Calculated properties

[r2SCAN] CsTi2O3F3 (I41): energy of formation = -3.45 eV/atom
[r2SCAN+rVV10] Zr2NCl2 (P-3m1, no. 164): net moment = 0.00 μB/atom
[r2SCAN] IrZnGe (P4/nmm, no. 129), ISPIN = 1: density = 11.51 g/cm³, cohesive energy = 4.41 eV/atom, states at Fermi level = 0.30 per eV per atom
[r2SCAN+U] ordered Zr0.5Ti0.5F3 (Fm-3m, no. 225): volume = 17.6 Å³/atom; vs expt.: volume 17.29 Å³/atom (diffraction)
[DD-r2SCANH] CoPS (Pca21, no. 29): excess of the least direct gap over the band gap by DD-r2SCANH = 0.43 eV
[PBE] CsCaGeSe3 (Cm): density = 3.93 g/cm³, energy above competing phases = 11 meV/atom, cohesive energy = 3.53 eV/atom
[PBE] matlockite-type SrBrF: density = 4.54 g/cm³, energy above competing phases = -26 meV/atom, cohesive energy = 4.45 eV/atom
[r2SCAN] NaSi2BO6 (C2, no. 5): electronic permittivity by r2SCAN = 2.38